TaV2 Laves phase (Fd-3m): theory against experiment

Shear modulus. In the lab it is 47.8 GPa (10 K, resonant ultrasound spectroscopy). Calculations give 32.2 GPa with optB88-vdW, 48.57 GPa with PET-OMAD-S (machine-learned potential), 32 GPa with DFT (r2SCAN), 34.3 GPa with DFT (PBE), 44.2 GPa with revPBE+D3, 10.51 GPa with hybrid DFT (HSE06), 40.2 GPa with PBE+D3, 40.29 GPa with DFT (PBEsol), 26.6 GPa with BLYP, 37 GPa with DFT (LDA), 38 GPa with AM05, 34.6 GPa with rev-vdW-DF2, 33 GPa with RPBE and 28.3 GPa with SCAN.

Lattice constant a. In the lab it is 7.16 Å (diffraction). Calculations give 7.08 Å with optB86b-vdW, 6.962 Å with HSE06+D3, 7.087 Å with rev-vdW-DF2, 7.18 Å with RPBE, 7.166 Å with r2SCAN0, 7.101 Å with DFT (r2SCAN), 7.06 Å with r2SCAN+D3, 7.051 Å with DFT (PBEsol), 7.132 Å with DFT (PBE), 7.136 Å with BEEF-vdW, 7.085 Å with r2SCANh, 7.075 Å with hybrid DFT (HSE06), 6.986 Å with DFT (LDA) and 7.076 Å with PBE0.

Poisson's ratio. In the lab it is 0.375 (300 K, resonant ultrasound spectroscopy). Calculations give 0.412 with BEEF-vdW, 0.476 with hybrid DFT (HSE06), 0.409 with DFT (PBE), 0.423 with DFT (r2SCAN), 0.424 with OFR2, 0.301 with PET-MAD-S 1.6 (machine-learned potential), 0.419 with rev-vdW-DF2, 0.415 with DFT (LDA), 0.405 with revPBE+D3, 0.412 with rVV10, 0.375 with PET-OMAD-S (machine-learned potential), 0.413 with revTPSS, 0.411 with DFT (PBEsol) and 0.431 with BLYP.

Debye temperature. Measurements give 295 K (polycrystal, from elastic constants, resonant ultrasound spectroscopy). Calculations give 267.7 K with DFT (PBEsol), 414.4 K with MACE-MPA-0 (machine-learned potential), 292.4 K with PET-OMAD-S (machine-learned potential), 369.7 K with PET-MAD-S 1.6 (machine-learned potential), 261.4 K with DFT (PBE), 246 K with DFT (r2SCAN), 279.4 K with vdW-DF2, 138.1 K with hybrid DFT (HSE06), 262.1 K with vdW-DF3-opt1 and 266.8 K with DFT (LDA).

Band gap. Measurements give 0 eV (C-15, a metal, no gap). Calculations give 0.00 eV with vdW-DF-cx, 0.00 eV with SCAN+rVV10, 0.00 eV with DFT (LDA), 0.00 eV with optB88-vdW, 0.00 eV with HSEsol, 0.00 eV with HISS, 0.00 eV with DFT (PBEsol), 0.00 eV with rVV10, 0.00 eV with hybrid DFT (HSE06), 0.00 eV with PW91, 0.00 eV with DFT (PBE), 0.00 eV with vdW-DF2, 0.00 eV with BLYP and 0.00 eV with DFT (r2SCAN).

Bulk modulus. Experiment gives 194 GPa (resonant ultrasound spectroscopy). Calculations give 202 GPa with r2SCAN, Reuss's bound at 300 K, 199 GPa with rVV10, 169 GPa with PET-MAD, Reuss's bound at 300 K, on a structure that the potential relaxed and DFT didn't, 213 GPa with MS2, 212 GPa with r2SCAN+rVV10, 218 GPa with revPBE+D3, 200 GPa with optB88-vdW, 212.5 GPa with DFT (PBEsol), 215.9 GPa with MACE-MPA-0 (machine-learned potential), 198 GPa with DFT (PBE), 211 GPa with AM05, 212 GPa with PBE+D3, 208 GPa with DFT (r2SCAN) and 190 GPa with revPBE.